DFT results

Calculations on Sr₂YInSe₅ (space group Cmc2₁, no. 36) with LDA yield a computed bandgap energy of 1.20 eV.
With GGA-PBE, we obtain for ordered Sn₀.₂₅Si₀.₇₅C (space group P3m1, no. 156) (+2.25% (0001) biaxial strain) a lowest optical-branch frequency at the BZ center (negative for an imaginary mode) of 115.3 cm^-1 and a mean clamped-ion dielectric constant of 7.932.
Calculations on Ti₄NiP (space group P4/mcc, no. 124) ((100) plane strained biaxially by +1.5%, remaining dimensions unchanged) with PET-OMat-S (machine-learned potential) yield an E_strain of 6.063 meV per atom and an average in-plane stress (σxx + σyy)/2 (tensile > 0) of 4.285 GPa.
Calculations on NiW₂ (space group Fm3̄m, no. 225) with GGA-PBE (remark: doubtful) yield an average Fermi velocity of 3.521 10⁵ m/s.
Calculations on SrSnNbTiO6 (space group F-43m) (+1.5% biaxial strain in the (001) plane, other dimensions held) with GGA-PBE yield an average nearest-neighbour interatomic distance of 2.181 angstrom, a shortest center-to-vertex distance in the Sn coordination polyhedron of 2.854 angstrom and a maximum first-shell Sn–neighbour separation r_max of 2.875 angstrom.
With r²SCAN, we obtain for L10 NiPd (shear strain of +3.6% between the [100] and [001] directions) a net magnetic moment μ of 0.60 μB/atom.
Calculations on YRu₃Si₂ (space group P6/mmm, no. 191) with GGA-PBEsol yield a cell length a of 5.487 angstrom, a c lattice constant of 3.625 angstrom, a ρ of 7.876 g/cm³ and an average nearest-neighbour interatomic distance of 2.534 angstrom.
Calculations on a sheet of Sn3Se5S with HSE06@PBE yield a computed minimum vertical band gap of 1.908 eV.
With EAM (force field), we obtain for AlCu (space group Pmmn) (+3.6% biaxial strain in the (010) plane, other dimensions held) (remark: doubtful: it relaxed to a cell whose proportions differ from the given one's by over 8%) an E_strain of 24.46 meV per atom and an average in-plane stress (σxx + σyy)/2 (tensile > 0) of 7.263 GPa.
Calculations on Ir2Cu3Al3 (space group P-6m2) (at 6 GPa) with GGA-PBE yield a cell length a of 4.171 angstrom, a c lattice constant of 7.590 angstrom, a ρ of 9.526 g/cm³, an average nearest-neighbour interatomic distance of 2.443 angstrom, a shortest center-to-vertex distance in the Al coordination polyhedron of 2.408 angstrom and a maximum first-shell Al–neighbour separation r_max of 2.743 angstrom.
With GGA-PBE, we obtain for nickel monoarsenide (space group P6₃/mmc, no. 194) (wurtzite-type initial configuration) an energy relative to the P63/mmc phase of 254.0 meV per atom.
Calculations on yttrium monoaluminate (space group R3̄c, no. 167) with AM05 yield a computed minimum vertical band gap of 5.105 eV.
With GW (G₀W₀@PBE), we obtain for LaBi₂O₄Cl (space group P4/mmm, no. 123) a computed minimum vertical band gap of 2.240 eV. As measured, LaBi2O4Cl (P21/c) has a band gap of 2.79 eV (powder, optical absorption edge).
Calculations on GeSi3 (space group C2/m) (at 2 GPa) with GFN1-xTB (tight binding) yield a lowest optical-branch frequency at the BZ center (negative for an imaginary mode) of 73.88 cm^-1.
With HSEsol, we obtain for ordered CaZr₀.₅Ti₀.₅O₃ (space group P4/mmm, no. 123) (cell parameters taken from Sr₂ZrTiO₆) a computed minimum vertical band gap of 3.509 eV.
Calculations on ordered InSbP₀.₅As₁.₅ (space group Pmm2, no. 25) (shear strain of +1.12% between the [010] and [001] directions) with r²SCAN (remark: doubtful) yield a density of states within about 0.2 eV of the Fermi energy of 0.233 states/eV per atom.
With SevenNet-l3i5 (machine-learned potential), we obtain for FeNiO₂ (space group C2/m, no. 12) (remark: doubtful: it relaxed to a cell whose proportions differ from the given one's by over 8%) a modulus of rigidity (Hill average) of 46.54 GPa, an E_VRH of 130.4 GPa, a Hill-averaged Poisson ratio of 0.401, a polycrystalline longitudinal sound velocity of 6.864 km s⁻¹, a polycrystalline transverse sound velocity of 2.787 km s⁻¹ and a θD from the mean sound velocity of 433.9 K.
Calculations on IrCo₅ (space group Amm2, no. 38) with GGA-PBE yield a cell length a of 4.097 angstrom, a b lattice parameter of 2.577 angstrom, a c lattice constant of 13.16 angstrom, a ρ of 11.64 g/cm³, an average nearest-neighbour interatomic distance of 2.488 angstrom and a shortest center-to-vertex distance in the Ir coordination polyhedron of 2.535 angstrom.
Calculations on orthorhombic tridymite (silicon(IV) oxide) (space group C222₁, no. 20) (uniaxially strained by -1.5% along [010]) with HSE06@PBE yield a computed minimum vertical band gap of 7.447 eV. Experimentally, unstrained SiO2 (P42/mnm) has an optical gap of 8.75 eV (single crystal, 290 K, optical absorption threshold).
With MS2, we obtain for M-type lutetium orthotantalate (space group C2/c, no. 15) (remark: doubtful: it includes the strain energy of another functional's geometry) a ΔEf of -3.36 eV per atom.
With rev-vdW-DF2, we obtain for lead monosulfide (space group Cmcm, no. 63) a ρ of 7.648 g/cm³, an average nearest-neighbour interatomic distance of 2.712 angstrom, a cell length a of 4.136 angstrom, a b lattice parameter of 11.72 angstrom, a c lattice constant of 4.288 angstrom and a ⟨dNN⟩ (Pb site, 5-fold coordination) of 2.929 angstrom. Experiment gives PbS (rock salt, Fm-3m) a density of 7.6 g/cm³ (300 K).
With GGA-PBEsol, we obtain for B2 AgMg a density of states within about 0.2 eV of the Fermi energy of 0.284 states/eV per atom, an average Fermi velocity of 13.04 10⁵ m/s, a modulus of rigidity (Hill average) of 36.27 GPa, an E_VRH of 93.62 GPa, a c11 of 95.75 GPa and a c12 of 63.95 GPa. Experimentally, it has a C11 of 85.35 GPa (beta', single crystal, 200 K) and a C12 of 57.65 GPa (beta', single crystal, 200 K).
With PET-MAD-S 1.6 (machine-learned potential), we obtain for TiWCP (space group P6̄m2, no. 187) (remark: without LO-TO splitting) a highest phonon wavenumber at q = 0 (without LO–TO splitting) of 593 cm^-1.
Calculations on YScInN₃ (space group I4mm, no. 107) (+1% (100) biaxial strain) with GGA-PBEsol yield a lowest optical-branch frequency at the BZ center (negative for an imaginary mode) of 81.35 cm^-1.
Calculations on carborundum (space group Pmma, no. 51) with GFN1-xTB (tight binding) yield a mean atomic volume of 11.6 Å^3/atom. As measured, SiC (24-layer polytype, R3m) has a volume of 10.37 Å³/atom (diffraction).
Calculations on A15 V₃Ir with LDA yield a computed bandgap energy of 0.00 eV. Experimentally, it has a band gap of 0 eV (A15, a metal, no gap).
With GGA-PBE, we obtain for strontium chromium rhenium oxide (space group Fm3̄m, no. 225) (remark: doubtful) a density of states within about 0.2 eV of the Fermi energy of 0.237 states/eV per atom, a spin polarisation of the electronic states near the Fermi level of -99.92 % and a largest local spin magnetic moment μ_spin of 2.227 μ_B.
Calculations on Ag₂In₂Sn (space group Cm, no. 8) with GGA-PBEsol yield a mean atomic volume of 21.5 Å^3/atom.
With GGA-PBE, we obtain for bismuth iron oxide (space group R3c, no. 161) (↑↓↑↓ spin stacking of (0001) planes) a net magnetic moment μ of 0.00 μB/atom. Experimentally, BiFeO3 (perovskite) has a saturation moment per atom of 0.01 μB (in a saturating field, 5 K, weak ferromagnetism of canted antiferromagnet, epitaxial film, SQUID magnetometry).
Calculations on Cs₂V₂OF₁₀ (space group P2/c, no. 13) with PBE+U yield a mean atomic volume of 20.2 Å^3/atom.
Calculations on ordered Mg₀.₅Cd₀.₂₅Zn₀.₂₅O (space group C2/m, no. 12) with PBE+D3(BJ) (remark: doubtful: it includes the strain energy of another functional's geometry) yield a ΔEf of -1.92 eV per atom.
With PBE+D3, we obtain for ordered In₀.₅Ga₀.₅Sb (space group P3m1, no. 156) a lowest optical-branch frequency at the BZ center (negative for an imaginary mode) of 60.28 cm^-1.